Computed values

## AlMnNb (No. 194)
HSEsol results
spin polarization near E_F: 16.35 %
Hill shear modulus: 75.40 GPa
E_Hill: 187.2 GPa
C11: 260.4 GPa
C12: 73.42 GPa
C13: 54.38 GPa

## F6ScV (No. 225)
rSCAN results
spin polarization near E_F: 100 %
largest local spin magnetic moment μ_spin: 1.830 Bohr magnetons

## VF3 (vanadium(III) fluoride) (No. 221)
LDA+U results
spin polarization near E_F: 100 %
largest local spin magnetic moment μ_spin: 1.894 Bohr magnetons

## Ge2Mn2Pr (No. 139)
PBEsol+U results
spin polarization near E_F: -19.95 %
largest local spin magnetic moment μ_spin: 1.985 Bohr magnetons
experiment: ordered moment 3.23 μB (for Mn, 10 K, neutron diffraction)

## Au2CeMg (No. 225)
GGA-PBEsol results
spin polarization near E_F: 51.72 %
largest local spin magnetic moment μ_spin: 0.438 Bohr magnetons

## CGaLaTi2 (No. 123)
SCAN+rVV10 results
spin polarization near E_F: 27.40 %
largest local spin magnetic moment μ_spin: 0.583 Bohr magnetons

## BaIr (No. 166), P = 4 GPa
HSE results
remark: doubtful
spin polarization near E_F: -27.82 %

## MnSb2 (manganese diantimonide) (No. 140)
LDA (VWN) results
remark: doubtful
spin polarization near E_F: 8.99 %